Computed values

Q: What does DFT (PBE) give for SnSi3C2Ge2 (Cm)?
A: The average volume per atom is 16.4 A^3/atom.

Q: What does PET-OMAD-S+D3(BJ) (machine-learned potential) give for TiF2Br2 (Cmmm) ((010)-plane biaxial strain: +1%)?
A: The average volume per atom is 23.7 A^3/atom.

When PbHfO3 (Pbam) is measured, the volume is 14.12 Å³/atom (diffraction).
Q: What does DFT (PBEsol) give for lead hafnate (P4mm)?
A: The average volume per atom is 14.0 A^3/atom.

Task: estimate the PBE+D3(BJ) result for SnZnO2 (P4mm).
Answer: average volume per atom 16.8 A^3/atom